DFT results

Calculations on Li2BaTe2 (space group Pnma) with r2SCAN meta-GGA yield a calculated band-gap energy of 2.14 eV.

With r2SCAN meta-GGA, we obtain for NbGaGe (space group Cmcm) a theoretical density of 7.99 g/cc, an energy relative to the most stable decomposition products of 12 meV atom⁻¹, a cohesion energy of 4.73 eV/atom and a N(EF) of 0.24 per eV per atom.

With r2SCAN meta-GGA, we obtain for the (001) surface of ZrTiZnN (space group Cmcm) a surface energy σ of 1.85 J/m².

Calculations on Ti3ZnO (space group Cmcm) with the RPA on formation and cohesion (on r2SCAN's orbitals) (remark: from hcp Ti) yield an ACFDT-RPA formation energy of -1.24 eV/atom.

Calculations on TiV2C3 (space group Immm) with r2SCAN meta-GGA yield a modulus of rigidity (G) of 218 GPa and a tensile modulus of 527 GPa.

With r2SCAN meta-GGA, we obtain for RaAlSi5O2N7 (space group P1, no. 1) a net magnetic moment μ of 0.00 μ_B/atom.

With r2SCAN meta-GGA, we obtain for the (110) facet of Ca2Al2O5 (C2A) (space group Ima2, no. 46) a surface energy σ of 1.53 J/m².

With r2SCAN meta-GGA, we obtain for FeCd (space group P6/mmm, no. 191) a max. atomic moment of 2.93 μ_B, a magnetisation μ0M of 0.00 T, an absolute spin polarisation at the Fermi level of 0.00 % and a magnetic energy difference ΔE = E_other − EFM (lowest-energy other order) of -14 meV per magnetic atom.

Calculations on NaGeTaO5 (space group C2/c, no. 15) with r2SCAN meta-GGA yield a formation enthalpy of -2.50 eV/atom.

With r2SCAN meta-GGA, we obtain for LiGe2N3(010) surface (space group Cmc2_1, no. 36) a surface energy σ of 1.65 J/m².

With r2SCAN with spin-orbit coupling in second variation, we obtain for Mn3Pd5 (space group Cmmm, no. 65) a r2SCAN m_orb at the site with the largest local moment of 0.005 μ_B.

Calculations on Ta3Al2Si4(201) surface (space group C2, no. 5) with r2SCAN meta-GGA yield a surface energy σ of 2.18 J/m².

With HSE06 hybrid DFT, we obtain for Mg2TeSe (space group P-4m2, no. 115) a calculated band-gap energy of 2.82 eV.

With r2SCAN+rVV10, we obtain for rock-salt LaS (space group Fm-3m) an atomic volume of 25.2 Å³/atom. As measured, LaS (Fm-3m) has a volume of 25.08 Å³/atom (diffraction).

With r2SCAN meta-GGA, we obtain for NbAu(001) surface (space group P4/nmm, no. 129) a work function of 4.80 eV.

With r2SCAN meta-GGA, we obtain for Fe2GaSi (space group P4/mmm, no. 123) a modulus of rigidity (G) of 123 GPa and a tensile modulus of 314 GPa.